First-principles data

crystal, space group, case, method, remark, result, experiment
bertrandite Be4Si2O7(OH)2, -, -, "r²SCAN, Reuss's bound, as under hydrostatic pressure", -, bulk modulus K 72 GPa, "bulk modulus 70 GPa (bertrandite, single crystal, isothermal, static compression)"
orthorhombic BiTaO4, -, -, DFT-PBE, -, total (electronic + ionic) dielectric constant 53.1, "BiTaO4 (phase not stated): static permittivity 43.5 (ceramic, microwave frequency)"
Th3N4, "R-3m, no. 166", -, MS2, -, calculated bandgap energy 1.54 eV, band gap 1.7 eV
CsCl-type TmCd, Pm-3m, -, revPBE+D3, -, elastic stiffness constant C33 86.0 GPa; elastic stiffness constant C44 53.5 GPa; elastic stiffness constant C66 53.5 GPa, -
B6P, "R-3m, no. 166", -, RPBE, -, formation energy from the elements -0.29 eV/atom, "formation enthalpy -129.7 kJ/mol (298 K, from white phosphorus; uncertainty up to 25 kcal/mol; assumed Debye temperature used, vapour equilibrium)"
seligmannite (PbCuAsS3), -, -, HSE06+D3, -, total (electronic + ionic) dielectric constant 19.6, "static permittivity 40 (seligmannite, 295 K, at 2 GHz)"
BaMnF4, "Cmc21, no. 36", -, rev-vdW-DF2, in its own antiferromagnetic order, total magnetic moment per atom 0.00 μ_B/atom, -
tetragonal TlSe, -, geometry: r2SCAN-rVV10, G0W0 from HSE06, -, calculated minimum direct energy gap 1.44 eV, "smallest direct gap 0.99 eV (in the basal plane, polarised optical measurement)"
scheelite-type BaMoO4, -, -, RPBE, -, bulk modulus K 46 GPa, "bulk modulus 56 GPa (scheelite, high-pressure synchrotron powder X-ray diffraction)"
cubic BaSnO3, Pm-3m, -, BLYP, -, calculated bandgap energy 0.00 eV, "band gap 2.95 eV (cubic perovskite, single crystal, optical transmission)"
B2 HfCo, -, -, HSEsol, -, total magnetic moment per atom 0.49 μ_B/atom, -
Mg10Si3O14(OH)4, Pnn2, -, r²SCAN+rVV10, -, effective isotropic shear modulus μ 102 GPa; polycrystalline Young's modulus E 250 GPa; ν_iso 0.231; elastic stiffness constant C11 288 GPa; elastic stiffness constant C12 72.0 GPa; elastic stiffness constant C13 96.7 GPa, "Mg10Si3O14(OH)4 (superhydrous B, Pnnm): shear modulus 96.99 GPa (Hill average of single-crystal elastic constants), Poisson's ratio 0.24 (Hill average of single-crystal elastic constants)"
cubic Laves phase YAl2, -, -, r²SCAN+D4, -, formation energy from the elements -0.58 eV/atom, formation enthalpy -160.4 kJ/mol (Calvet calorimetry)
chalcopyrite CdGeAs2, "I-42d, no. 122", -, OFR2, -, bulk modulus K 63 GPa, bulk modulus 69.7 GPa
half-Heusler LaPdBi, -, -, hybrid DFT (HSE06), -, bulk modulus K 76 GPa, -
MnB4, "P21/c, no. 14", -, revPBE, -, formation energy from the elements -0.28 eV/atom, -
CsSmGeSe4, "P212121, no. 19", -, PBE+D3, -, formation energy from the elements -1.17 eV/atom, -
Cu2ZnSnS4, "I-4, no. 82", -, vdW-DF3-opt2, -, cell volume per atom 20.0 Å3/atom, "volume 20.02 Å³/atom (293 K, diffraction)"
Lu5Sn3, P63/mcm, -, r²SCAN0, -, lattice parameter a 8.728 Å; c 6.386 Å, -
RbC8, Fddd, -, B3LYP, -, cell volume per atom 13.8 Å3/atom, -
BiCuOSe, P4/nmm, -, DFT-PBE, -, effective isotropic shear modulus μ 29.4 GPa; polycrystalline Young's modulus E 78.1 GPa; ν_iso 0.327; elastic stiffness constant C11 136 GPa; elastic stiffness constant C12 57.5 GPa; elastic stiffness constant C13 53.4 GPa, "Young's modulus 76.5 GPa (298 K), Poisson's ratio 0.25 (298 K)"
Cs4Ge(P2Se6)2, "Pca21, no. 29", geometry: r2SCAN-rVV10, HISS, -, calculated bandgap energy 2.44 eV, Cs4Ge(P2Se6)2 (orthorhombic): band gap 2.0 eV
L12 YPt3, Pm-3m, -, DFT (r2SCAN), -, lattice parameter a 4.100 Å, a = 4.075 Å (ordered Cu3Au type)
orthoferrite YFeO3, -, -, vdW-DF-cx, -, lattice parameter a 5.619 Å; b-axis lattice constant 7.530 Å; c 5.228 Å, "a = 5.282, b = 5.595, c = 7.605 Å (orthorhombic perovskite, Pbnm setting, on the paper's own axes)"
HgIn2S4, Fd-3m, -, "HSE06, corrected for spin-orbit coupling", -, formation energy from the elements -0.59 eV/atom, -
InBr, Cmcm, on the r2SCAN+D4 structure, DFT (r2SCAN), -, electronic dielectric constant 7.19, electronic permittivity 6.5
Cs2HgSe2, Pbam, -, optB86b-vdW, -, lattice parameter a 8.237 Å; b-axis lattice constant 10.261 Å; c 4.739 Å, "a = 8.185, b = 10.33, c = 4.711 Å (100 K, diffraction, on the paper's own axes)"
BaHo2CuO5, Pnma, -, B3LYP, -, cell volume per atom 14.0 Å3/atom, volume 13.67 Å³/atom (diffraction)
buetschliite (K2Ca(CO3)2), -, -, rev-vdW-DF2, -, lattice parameter a 5.398 Å; c 17.889 Å, "a = 5.387, c = 18.16 Å (diffraction)"
BaEr2ZnO5, Pnma, -, HSEsol, -, total (electronic + ionic) dielectric constant 17.7, "static permittivity 16.3 (ceramic, at 9.9 GHz)"
alpha-Sr3(PO4)2, -, geometry optimized with r2SCAN, "AFQMC, under hydrostatic pressure", "in a supercell of 13 atoms, carried to the infinite crystal by the RPA", bulk modulus K 99 GPa, "bulk modulus 89.5 GPa (powder, room-temperature synchrotron XRD in multianvil press to 20 GPa)"
tephroite (Mn2SiO4), -, -, revTPSS, -, formation energy from the elements -2.00 eV/atom, "formation enthalpy -413.3 kcal/mol (tephroite, 298 K)"